We ran TM on Al₂Ti(100) surface (Pmmn, #59) (4.6 Å film) and found that its calculated band gap is 0.00 eV.
When Ta₂HfC₂(010) surface (Immm, #71) (4.3 Å film) is calculated with HSE06, the calculated band gap is 0.00 eV.
When OsBaF₆(112̄0) surface (R3̄, #148) (7.5 Å film) is calculated with r²SCAN+D3(BJ)-ATM, the calculated band gap is 0.79 eV.
We ran HISS on NiRb₂As₂(100) surface (Cmcm, #63) (13.5 Å film) and found that its calculated band gap is 0.91 eV.
We ran LDA on BiSc₂Y₂Te₃ (Cmmm, #65) and found that its calculated band gap is 0.00 eV.
When the (001) surface of Zr2ZnC (Cmcm) (6.8 Å film) is calculated with PBEsol, the calculated band gap is 0.00 eV.
As measured, bulk Te (P3121) has a band gap of 0.33 eV (298 K). We ran HSE06 on Te(001) surface (Pm3̄m, #221) (13.0 Å film) and found that its calculated band gap is 0.00 eV.
We ran PBEsol on a (100) film of Au4Cu5Zn (about 13 Å thick (on the ordered crystal's own axes), with Hg for the outermost Au) and found that its calculated band gap is 0.00 eV.
When CaLa2Au6 (P6/mmm) is calculated with PBEsol, the calculated band gap is 0.00 eV.
When Ni₅Ir(010) surface (Amm2, #38) (3.8 Å film) is calculated with HSE06, the calculated band gap is 0.00 eV.
When a (100)-oriented film of Ni₂Zr₂Sb (about 10 Å thick (on the ordered crystal's own axes), with Co for the outermost Ni) is calculated with HSE06, the calculated band gap is 0.00 eV.
When GaMgBa (P4/nmm, #129) is calculated with r2SCAN, the calculated band gap is 0.00 eV.
When InZr₄C₂S(112̄0) surface (P6̄m2, #187) (6.7 Å film) is calculated with HSE06, the calculated band gap is 0.00 eV.
We ran HSE06 on TiY₅N₆(010) surface (C2/m, #12) (15.1 Å film) and found that its calculated band gap is 0.00 eV.
We ran HSE06 on a (101)-oriented film of Ga₂V₆C (about 9 Å thick (on the ordered crystal's own axes), with Ta for the outermost V) and found that its calculated band gap is 0.00 eV.
When Ni₂Co₃ (R3̄m, #166) is calculated with PBEsol+SOC, the calculated band gap is 0.00 eV.
We ran HSE12s on ordered Sr₀.₅Ca₀.₅AuZn(112̄0) surface (P3̄m1, #164) (11.3 Å film) and found that its calculated band gap is 0.00 eV.
We ran HISS+SOC on ordered ScSe₀.₈S₀.₂(100) surface (I4/m, #87) (8.5 Å film) and found that its calculated band gap is 0.00 eV.
When bulk SrCu2As2 (I4/mmm) is measured, the band gap is 0 eV (metallic, no gap). When the (100) surface of SrCu2As2 (P4/nmm) (4.2 Å film) is calculated with PBEsol, the calculated band gap is 0.00 eV.
When Ni₃Sr₂(110) surface (Cmce, #64) (4.5 Å film) is calculated with rev-vdW-DF2, the calculated band gap is 0.00 eV.
We ran r2SCAN on BaAs₃(010) surface (P2₁/c, #14) (7.8 Å film) (remark: doubtful: the gap is so narrow that the bands may be crossed or inverted) and found that its calculated band gap is 0.03 eV.
When InCu₂Lu₂(100) surface (P4/mbm, #127) (10.9 Å film) is calculated with HSE06, the calculated band gap is 0.00 eV.
We ran HISS on the (010) surface of Rb2CuTaSe4 (Fddd) (6.9 Å film) and found that its calculated band gap is 3.08 eV.
We ran HSE06 on a (110) film of InSb (about 8 Å thick, with As for the outermost Sb) and found that its calculated band gap is 0.00 eV.